Calculated properties

SevenNet-0 (machine-learned potential) predicts that TiLi8GeO8 (Amm2, No. 38) has a VRH shear modulus G of 40.87 GPa, a VRH-averaged elastic modulus E of 104.3 GPa, a Poisson's ratio (Hill) of 0.276, a longitudinal acoustic velocity (polycrystalline average) of 6.912 km s⁻¹, a speed of sound (shear waves, polycrystal) of 3.844 km s⁻¹ and a Debye temperature from elastic constants of 588.9 K.
DFT-PBEsol predicts that B2 KBr (at a pressure of 4 GPa) (remark: without LO-TO splitting) has a highest phonon wavenumber at q = 0 (without LO–TO splitting) of 134 cm⁻¹. In experiments on KBr (Fm-3m), the highest zone-centre phonon is 115 cm⁻¹ (film, far-infrared transmission).
DFT-PBEsol gives NiPt3GeSi3 (Pm, No. 6) ([001] axis strained by +3%, remaining dimensions unchanged) a mean density of states in a window of roughly ±0.2 eV centred on EF of 0.307 states/eV per atom, a strain energy of 10.23 meV/atom and a σ_uniaxial (tensile > 0) of 7.305 GPa.
DFT-PBE predicts that TaLuO4 (P-4m2, No. 115) (at the lattice parameters of ScTaO4) has a mean nearest-neighbour (NN) spacing of 2.075 Å and an average distance from the Lu site to its 4 nearest neighbors of 2.138 Å.
DFT-PBEsol predicts that InScO2Se (P2/m, No. 10) has a density of 5.416 g/cm³, a mean nearest-neighbour (NN) spacing of 2.166 Å, a unit cell dimension a of 4.239 Å, a cell parameter along the b axis of 3.383 Å, a cell parameter along the c axis of 6.146 Å and a β angle of the conventional unit cell of 109.6 deg.
DFT-PBE predicts that ordered Ge0.75Si0.25O2 (C2, No. 5) (+1.6% equibiaxial strain in (010), other strain components zero) has a minimum optical phonon frequency ω_min at the Γ point (imaginary modes negative) of 52.22 cm⁻¹, an average ε∞ of 2.665 and a static refractive index n(0) averaged over directions of 1.633.
DFT-PBEsol gives fluorite CaF2 ((001)-plane biaxial strain: +1.2%) a density of 3.204 g/cm³, a mean nearest-neighbour (NN) spacing of 2.360 Å, a minimum first-shell distance around Ca of 2.360 Å, a longest Ca bond length in the first coordination shell of 2.360 Å and an out-of-plane strain ε⊥ for the (001) orientation of -0.653 %. Experimentally, unstrained CaF2 (Fm-3m) has a density of 3.18 g/cm³ (natural).
B3LYP+D3(BJ) predicts that B1 LiCl (+4.5% equibiaxial strain in (110), other strain components zero) has a calculated direct band gap of 7.727 eV. Experimentally, unstrained LiCl (NaCl structure, Fm-3m) has a band gap of 9.4 eV.
rev-vdW-DF2 predicts that Ge2Ga2Te5 (P-3m1, No. 164) has a volume of 27.1 Å3/atom.
PET-MAD-S 1.6 (machine-learned potential) predicts that YGaIn4N6 (Cm, No. 8) has a minimum optical phonon frequency ω_min at the Γ point (imaginary modes negative) of 97.30 cm⁻¹.
DFT-PBEsol predicts that Fe2Co3Ni3 (Pmc21) has a net spin moment of 1.46 μB per atom.
LAK predicts that ZnMnS2 (Cm, No. 8) has a net spin moment of 0.00 μB per atom.